{"compound": "W3MoS4Se4", "space_group": "P-6m2, hexagonal", "system": "As on the Se site (AsSe) (next to 3 Mo), site fraction 1/12", "method": "PET-OMAD-S (machine-learned potential)", "remark": "doubtful: it includes the strain energy of another functional's geometry", "energy of substitution [eV]": 1.17}
{"compound": "La2Ni3PdZn3Ge3", "space_group": "P3m1, trigonal", "method": "DFT (PBEsol)", "volume per atom [Å^3/atom]": 16.5}
{"compound": "Hf2TaC3(001) surface", "space_group": "I4/mmm, tetragonal", "system": "film 13.6 angstroms in thickness", "method": "DFT (PBE)", "workfunction [eV]": 3.48}
{"compound": "GeSi5N8", "space_group": "I-4", "system": "neutral O interstitial, 28-atom cell, from the pure elements", "method": "LAK", "remark": "doubtful: it includes the strain energy of another functional's geometry", "energy of formation [eV]": 1.59}
{"compound": "Cd3In(10-10) surface", "space_group": "R-3m, rhombohedral", "system": "film 4.8 angstroms in thickness", "method": "r2SCAN meta-GGA", "calculated band gap Eg [eV]": 0.00}
{"compound": "titanium monosilicide(010) surface", "space_group": "Cmmm, orthorhombic", "system": "film 16.4 angstroms in thickness", "method": "PET-OMat-S (machine-learned potential)", "surface energy [J/m2]": 1.02}
{"compound": "tetragonal WSi2", "space_group": "I4/mmm", "method": "DFT (PBE)", "remark": "doubtful", "D(E) averaged from about 0.2 eV below to about 0.2 eV above EF [states/eV per atom]": 0.085}
{"compound": "indium(III) phosphide", "system": "thin (110)-oriented layer, thickness ≈ 8 Å, Al substituted for the outermost In", "method": "AM05", "D(E) averaged from about 0.2 eV below to about 0.2 eV above EF [states/eV per atom]": 0.294}
{"compound": "ordered PbSe0.5S0.5", "system": "atomically thin sheet", "method": "revTPSS", "E_vac − E_VBM [eV]": 4.44}
{"compound": "BaPtZnGa(11-20) surface", "space_group": "R3m, rhombohedral", "system": "film 8.8 angstroms in thickness", "method": "DFT (PBEsol)", "mean distance to the closest neighbouring atom [angstrom]": 2.684, "slab thickness between the outermost nuclei [angstrom]": 7.362, "min. internuclear distance [angstrom]": 2.477}
{"compound": "ThRh2Si2", "space_group": "I4/mmm, tetragonal", "method": "r2SCAN+SOC", "remark": "doubtful: it includes the strain energy of another functional's geometry", "formation energy per atom [eV atom⁻¹]": -1.15}
{"compound": "SnHf3O8", "space_group": "C2/m, monoclinic", "method": "HSE06 hybrid DFT", "calculated band gap Eg [eV]": 4.28}
{"compound": "Ag3TaS2Te2", "space_group": "Cmm2, orthorhombic", "method": "DFT-LDA", "formation energy per atom [eV atom⁻¹]": -0.34}
{"compound": "Pd3Ni5", "space_group": "Pm, monoclinic", "system": "Co on the Pd site (CoPd) (next to 4 Ni and 8 Pd), 8.33% Co substitution", "method": "DFT (PBEsol)", "D(E) averaged from about 0.4 eV below to about 0.4 eV above EF [states/eV per atom]": 1.581, "spin polarisation in the vicinity of the Fermi level [%]": -66.88, "net spin magnetisation per cell [μ_B]": 19.53, "largest atomic spin magnetic moment [μ_B]": 1.998}
{"compound": "Ru2FeSn", "space_group": "Fm-3m", "system": "(110) surface, 8.7 Å film", "method": "DFT-LDA", "remark": "doubtful: it includes the strain energy of another functional's geometry", "surface energy [J/m2]": 2.15}
{"compound": "Al2AsSb", "space_group": "P-4m2", "system": "neutral Sb vacancy, 32-atom cell", "method": "DFT (PBE)", "calculated max. energy gap near EF [eV]": 0.459, "calculated E_LUMO − E_HOMO [eV]": 0.000}
{"compound": "Mn3O4", "space_group": "I41/amd", "method": "DFT (PBEsol)", "largest atomic spin magnetic moment [μ_B]": 4.029, "measured": "ordered moment 3.78 μB (hausmannite, for Mn, 29 K, tetrahedral A site)"}
{"compound": "potassium lutetium tetrafluoride", "space_group": "R-3m, rhombohedral", "method": "HSE06@PBE", "calculated lowest direct bandgap [eV]": 9.599}
{"compound": "Mo4SSe7", "space_group": "P3m1", "system": "neutral Mo vacancy (site 2 of 4), 36-atom cell, from the pure elements", "method": "DFT-LDA", "remark": "doubtful: it includes the strain energy of another functional's geometry", "energy of formation [eV]": 5.49}
{"compound": "SnSeS(110) surface", "space_group": "Imma, orthorhombic", "system": "film 8.0 angstroms in thickness", "method": "PET-MAD-S 1.6 (machine-learned potential)", "surface energy [J/m2]": 0.35}
{"compound": "Li", "space_group": "Im-3m", "system": "(110) surface, 7.3 Å film", "method": "BLYP", "workfunction [eV]": 2.91, "measured": "Li (Im-3m): work function 2.9 eV"}
{"compound": "ordered Hf0.5Ti0.5O2(001) surface", "space_group": "P2/c, monoclinic", "system": "film 10.2 angstroms in thickness", "method": "DFT (PBE)", "surface energy [J/m2]": 1.18}
{"compound": "ordered Sn0.5Ge0.5S", "space_group": "Pmc21, orthorhombic", "system": "atomically thin sheet, thickness of 4 layers", "method": "rev-vdW-DF2", "mean distance to the closest neighbouring atom [angstrom]": 2.510, "thickness d from the bottommost to the topmost atom [angstrom]": 19.14, "mean interlayer d-spacing [angstrom]": 5.454}
{"compound": "NaAgSc2Te3Se", "space_group": "P4/mmm, tetragonal", "method": "r2SCAN meta-GGA", "volume per atom [Å^3/atom]": 25.4}